{"formula": "rhombohedral ordered AlP0.5As0.25Sb0.25", "sg": "R3m", "xc": "GFN1-xTB (tight binding)", "mean atomic volume [Å³ per atom]": 22.2}
{"formula": "rhombohedral RbLaF4", "sg": "R-3m", "xc": "MACE-MPA-0+D3(BJ) (machine-learned potential)", "mean atomic volume [Å³ per atom]": 19.4, "experimental value": "RbLaF4 (Pnma): volume 16.84 Å³/atom (295 K, diffraction)"}
{"formula": "monoclinic V2TaTiC4", "sg": "P2/c", "case": "-1.5% equibiaxial strain in (100)", "xc": "GFN1-xTB (tight binding)", "remark": "doubtful: it relaxed to a cell whose proportions differ from the given one's by over 8%", "mean atomic volume [Å³ per atom]": 8.2}
{"formula": "ZnTe", "case": "+2.4% equibiaxial strain in (001)", "xc": "bond-order (force field)", "mean atomic volume [Å³ per atom]": 27.9, "experimental value": "unstrained ZnTe (F-43m): volume 28.22 Å³/atom (diffraction)"}
{"formula": "cubic SrTiO3", "case": "+1.2% uniaxial strain parallel to [111]", "xc": "PET-OMat-S (machine-learned potential)", "mean atomic volume [Å³ per atom]": 12.3, "experimental value": "unstrained SrTiO3 (Pm-3m): volume 11.91 Å³/atom (diffraction)"}
{"formula": "HfFe2C", "sg": "Fm-3m", "xc": "MACE-MPA-0 (machine-learned potential)", "mean atomic volume [Å³ per atom]": 11.3}
{"formula": "orthorhombic ordered Hf0.6Zr0.4N", "sg": "Immm", "xc": "PBEsol", "mean atomic volume [Å³ per atom]": 11.5}
{"formula": "hexagonal ordered Si0.5Sn0.5", "sg": "P6_3mc", "xc": "GFN1-xTB (tight binding)", "mean atomic volume [Å³ per atom]": 27.5}
{"formula": "trigonal In6As5Sb", "sg": "P3m1", "case": "-4.5% equibiaxial strain in (11-20)", "xc": "PET-OMat-S (machine-learned potential)", "mean atomic volume [Å³ per atom]": 29.1}
{"formula": "tetragonal YTaO4", "sg": "P-4m2", "case": "pressurized to 10 GPa", "xc": "LDA", "mean atomic volume [Å³ per atom]": 10.5, "experimental value": "YTaO4 (P2/c) at ambient pressure: volume 12.25 Å³/atom (diffraction)"}
{"formula": "hexagonal Ba5Bi3", "sg": "P6_3/mcm", "case": "+2% uniaxial strain parallel to [1-100]", "xc": "PBEsol", "mean atomic volume [Å³ per atom]": 43.9}
{"formula": "CdZnO2", "sg": "P3m1", "case": "-1.5% biaxial strain in the (0001) plane", "xc": "PBEsol", "mean atomic volume [Å³ per atom]": 13.7}
{"formula": "rhombohedral CuMgSe2", "sg": "R3m", "case": "-2% uniaxial strain parallel to [0001]", "xc": "PBEsol", "mean atomic volume [Å³ per atom]": 22.7}
{"formula": "wurtzite ZnSe", "case": "-1% equibiaxial strain in (0001)", "xc": "PBE", "mean atomic volume [Å³ per atom]": 23.3, "experimental value": "unstrained ZnSe (P63mc): volume 22.39 Å³/atom (diffraction)"}
{"formula": "monoclinic ordered Ga1.5Al0.5O3", "sg": "Cm", "case": "pressurized to 8 GPa", "xc": "GFN1-xTB (tight binding)", "mean atomic volume [Å³ per atom]": 10.5}
{"formula": "monoclinic MnCoW2O8", "sg": "P2", "xc": "CHGNet 0.3.0 (machine-learned potential)", "mean atomic volume [Å³ per atom]": 11.9}
{"formula": "monoclinic MnSe2O6", "sg": "P2_1/c", "case": "+3% uniaxial strain parallel to [001]", "xc": "r2SCAN", "mean atomic volume [Å³ per atom]": 14.0}
{"formula": "L12 MnPt3", "sg": "Pm-3m", "case": "pressurized to 3 GPa", "xc": "PBEsol", "mean atomic volume [Å³ per atom]": 14.3, "experimental value": "MnPt3 (Pm-3m) at ambient pressure: volume 14.80 Å³/atom (diffraction)"}
{"formula": "delafossite AgInO2", "sg": "R-3m", "case": "+0.5% biaxial strain in the (0001) plane", "xc": "PET-MAD-S 1.6 (machine-learned potential)", "mean atomic volume [Å³ per atom]": 14.8, "experimental value": "unstrained AgInO2 (R-3m): volume 14.63 Å³/atom (diffraction)"}
{"formula": "orthorhombic BaPbHfZrO6", "sg": "Pmmm", "case": "+2% uniaxial strain parallel to [010]", "xc": "r2SCAN", "mean atomic volume [Å³ per atom]": 14.6}
{"formula": "trigonal Ge6O", "sg": "P-31m", "case": "pressurized to 10 GPa", "xc": "PBEsol", "mean atomic volume [Å³ per atom]": 15.3}
{"formula": "trigonal LaAgOS", "sg": "P3m1", "xc": "PBE+D3(BJ)", "mean atomic volume [Å³ per atom]": 22.0, "experimental value": "LaAgOS (P4/nmm): volume 18.53 Å³/atom (diffraction)"}
{"formula": "orthorhombic Au4AgIn2Sn", "sg": "Pmm2", "xc": "r2SCAN", "mean atomic volume [Å³ per atom]": 20.7}
{"formula": "rhombohedral FeMg3S8", "sg": "R-3", "xc": "PBEsol", "mean atomic volume [Å³ per atom]": 16.8}
{"formula": "tetragonal InGa2B2P5", "sg": "I-4m2", "case": "-1% equibiaxial strain in (001)", "xc": "PET-OMAD-S (machine-learned potential)", "mean atomic volume [Å³ per atom]": 16.9}
{"formula": "NbCr4MoC6", "sg": "P-6m2", "xc": "PBEsol", "mean atomic volume [Å³ per atom]": 9.0}
{"formula": "2H-ZnS", "xc": "r2SCAN", "mean atomic volume [Å³ per atom]": 19.5, "experimental value": "volume 19.81 Å³/atom (diffraction)"}
{"formula": "tetragonal Ba2FeNbO6", "sg": "I4/mmm", "xc": "PET-OMat-S (machine-learned potential)", "mean atomic volume [Å³ per atom]": 13.9}
{"formula": "tetragonal Ru4RhCoAl6", "sg": "P4mm", "case": "+2.25% equibiaxial strain in (001)", "xc": "PBE", "mean atomic volume [Å³ per atom]": 13.7}
{"formula": "tetragonal Hf2Ni2Sn", "sg": "P4/mbm", "case": "-0.5% uniaxial strain parallel to [001]", "xc": "PBE", "mean atomic volume [Å³ per atom]": 17.0}
{"formula": "monoclinic Ti2NbVN4", "sg": "C2/m", "case": "+0.8% equibiaxial strain in (100)", "xc": "r2SCAN", "mean atomic volume [Å³ per atom]": 9.8}
{"formula": "tetragonal Sr2SnZrO6", "sg": "P4/mmm", "xc": "SevenNet-0 (machine-learned potential)", "mean atomic volume [Å³ per atom]": 14.4}